Simulation summary

- Bi1 Cl3 (space group Pm-3m), -2% (001) biaxial strain: DFT (PBEsol) (remark: doubtful; without LO-TO splitting) highest optical phonon frequency at Γ 151 cm⁻¹
- Ta3Si3CGe5 (space group P3m1): PET-OMat-S (machine-learned potential) (remark: without LO-TO splitting) highest optical phonon frequency at Γ 526 cm⁻¹
- Pt1 Se1, ultrathin sheet: rev-vdW-DF2 (remark: without LO-TO splitting) highest optical phonon frequency at Γ 207 cm⁻¹
- β′-AuZn: DFT (PBEsol) (remark: without LO-TO splitting) highest optical phonon frequency at Γ 142 cm⁻¹
- In1 N3 Sc1 Y1 (space group Imm2): MACE-MPA-0+D3(BJ) (machine-learned potential) (remark: without LO-TO splitting) highest optical phonon frequency at Γ 527 cm⁻¹
- As2 Ga1 In2 Sb1 (space group P3m1): DFT (PBEsol) (remark: without LO-TO splitting) highest optical phonon frequency at Γ 247 cm⁻¹
- Re2 Si1 (space group I4/mmm): DFT (PBE) (remark: without LO-TO splitting) highest optical phonon frequency at Γ 329 cm⁻¹
- As1 Br1 W1, ultrathin sheet: DFT (PBEsol) (remark: without LO-TO splitting) highest optical phonon frequency at Γ 280 cm⁻¹
- C2 Si1 V1 (space group P6_3mc): DFT (PBE) (remark: without LO-TO splitting) highest optical phonon frequency at Γ 753 cm⁻¹
- B1 ScS, +0.75% (110) biaxial strain: PET-OMAD-S (machine-learned potential) (remark: without LO-TO splitting) highest optical phonon frequency at Γ 332 cm⁻¹
- ZrTiCo2Bi2 (space group P-4m2): BLYP (remark: without LO-TO splitting) highest optical phonon frequency at Γ 220 cm⁻¹
- hexagonal-diamond Ge (space group P6_3/mmc), -0.8% (10-10) biaxial strain: DFT (PBEsol) (remark: doubtful: the k-mesh, or the interpolation on it, may be too coarse; without LO-TO splitting) highest optical phonon frequency at Γ 298 cm⁻¹; vs experimental value: unstrained Ge (4-layer polytype, P63/mmc): highest zone-centre phonon 299 cm⁻¹ (powder, Raman)
- Al4 La1 Rh6 Y1 (space group P6/mmm): rev-vdW-DF2 (remark: without LO-TO splitting) highest optical phonon frequency at Γ 424 cm⁻¹
- NiRu (space group P4/mmm): DFT (PBE) (remark: without LO-TO splitting) highest optical phonon frequency at Γ 226 cm⁻¹
- ordered Sn0.25Ge0.75Te (space group R-3m): DFT (PBEsol) (remark: without LO-TO splitting) highest optical phonon frequency at Γ 159 cm⁻¹
- wurtzite BN: PW91 (remark: without LO-TO splitting) highest optical phonon frequency at Γ 1114 cm⁻¹; vs experimental value: BN (hexagonal, AA' stacking, P63/mmc): highest zone-centre phonon 1366 cm⁻¹ (Raman spectroscopy)
- Al2 Co1 Ni1 (space group P4/mmm), +1.2% (100) biaxial strain: EAM (force field) (remark: without LO-TO splitting) highest optical phonon frequency at Γ 353 cm⁻¹
- Ca1 Se2 (space group I4/mmm), under uniaxial strain of +1% in the [001] direction: r2SCAN+rVV10 (remark: without LO-TO splitting) highest optical phonon frequency at Γ 265 cm⁻¹
- MgBrI (space group P3m1), +1.6% uniaxial strain along [11-20], other dimensions held: PET-MAD-S 1.6+D3(BJ) (machine-learned potential) (remark: without LO-TO splitting) highest optical phonon frequency at Γ 278 cm⁻¹
- Sc2AlY3N6 (space group P2/m): PET-OMat-S (machine-learned potential) (remark: without LO-TO splitting) highest optical phonon frequency at Γ 618 cm⁻¹
- ordered ZnS0.5Se0.5 (space group P-4m2), +1% (001) biaxial strain: DFT (PBE) (remark: without LO-TO splitting) highest optical phonon frequency at Γ 266 cm⁻¹
- Ag7 Li1 (space group Fm-3m): DFT (PBEsol) (remark: without LO-TO splitting) highest optical phonon frequency at Γ 291 cm⁻¹
- Li1 Sb2 Sn1 Tl1 (space group P-4m2): MACE-MPA-0 (machine-learned potential) (remark: without LO-TO splitting) highest optical phonon frequency at Γ 267 cm⁻¹
- B2 CaCd: RPBE (remark: without LO-TO splitting) highest optical phonon frequency at Γ 131 cm⁻¹
- hexagonal diamond Si, under uniaxial strain of +0.8% in the [0001] direction: GFN1-xTB (tight binding) (remark: without LO-TO splitting) highest optical phonon frequency at Γ 437 cm⁻¹; vs experimental value: unstrained Si (4-layer polytype, P63/mmc): highest zone-centre phonon 516 cm⁻¹ (powder, Raman at room temperature)
- Ag1 Al1 Rh1 Ru1 (space group F-43m): SevenNet-0 (machine-learned potential) (remark: without LO-TO splitting) highest optical phonon frequency at Γ 221 cm⁻¹
- beta-Pd3Mg (space group Pm-3m): DFT (LDA) (remark: without LO-TO splitting) highest optical phonon frequency at Γ 278 cm⁻¹
- O6 Pb1 Sr2 Ti1 (space group I4/m): DFT (PBEsol) (remark: without LO-TO splitting) highest optical phonon frequency at Γ 731 cm⁻¹
- Ge6 S5 Se1 (space group P-3m1): PET-OMAD-S (machine-learned potential) (remark: without LO-TO splitting) highest optical phonon frequency at Γ 242 cm⁻¹
- ordered Cs0.2Na0.8 (space group Immm): DFT (LDA) (remark: without LO-TO splitting) highest optical phonon frequency at Γ 117 cm⁻¹
- Co7 Pd3 (space group P3m1): MEAM (force field) (remark: without LO-TO splitting) highest optical phonon frequency at Γ 323 cm⁻¹
- α-cristobalite SiO2 (space group P41212), +1.5% shear strain between [110] and [001]: MACE-MPA-0+D3(BJ) (machine-learned potential) (remark: without LO-TO splitting) highest optical phonon frequency at Γ 1145 cm⁻¹; vs experimental value: unstrained SiO2 (P41212): highest zone-centre phonon 1196 cm⁻¹ (powder, infrared spectroscopy)